ordered Mg0.25Zn0.75O in No. 6, -0.75% uniaxial strain along [001] by PBEsol -> lattice constant a 5.204 Å, lattice constant b 3.267 Å, lattice constant c 5.567 Å, density 4.990 g/cm³, mean distance to the nearest neighbour 1.969 Å, shortest distance from O to its first shell of neighbours 1.959 Å
cesium strontium hydride (CsSrH3) in No. 221 by GW (G0W0@PBE) -> computed band gap 4.88 eV
titanium tungsten nitride (Ti4WN5) in No. 139 by MACE-MPA-0 (machine-learned potential) -> shear modulus (Hill average) 112.3 GPa, Young's modulus (Hill average) 296.0 GPa, elastic constant C11 446.9 GPa, elastic constant C12 269.1 GPa, elastic constant C13 118.5 GPa, elastic constant C33 527.0 GPa
Pt-Ag-Cd compound Pt3AgCd2 in No. 123 by GAM -> computed band gap 0.00 eV
cubic SrTiO3 by PBEsol -> onset of strong absorption (10 per μm) 2.605 eV, refractive index at 589 nm 2.911, extinction coefficient at 589 nm 0.021, refractive index at 193 nm 1.924; vs measured: refractive index = 2.38 (cubic, at 656.3 nm)
NaAlSe2 in I-42d, +0.8% uniaxial strain along [110] by r²SCAN -> volume 26.2 Å³/atom; vs measured: unstrained NaAlSe2 (C2/c): volume = 24.88 Å³/atom (diffraction)
W2O5 in C2/c by AM05 -> density of states within about 0.4 eV of the Fermi level 0.316 states/eV per atom
rock-salt HgSe in No. 225 by r2SCAN+D3(BJ)-ATM -> energy of formation -0.14 eV/atom; vs measured: HgSe (F-43m): formation enthalpy = -59.5 kJ/mol (298 K)
Au3AsSSe3 in No. 8 by PBEsol -> volume 24.2 Å³/atom
Al3As2Sb in No. 164 by PET-OMat-S (machine-learned potential) -> energy of formation -0.12 eV/atom
Zr-Ti-V-Mn compound Zr2TiV6Mn3 in No. 71, +1% uniaxial strain along [001], other dimensions held by MACE-MPA-0 (machine-learned potential) -> energy relative to the unstrained cell 1.136 meV/atom, uniaxial stress, positive in tension 2.511 GPa
β-Zn2P2O7 in No. 12 by PBEsol -> energy of formation -2.06 eV/atom; vs measured: Zn2P2O7 (C2/c): formation enthalpy = -600 kcal/mol (single crystal, 298.15 K)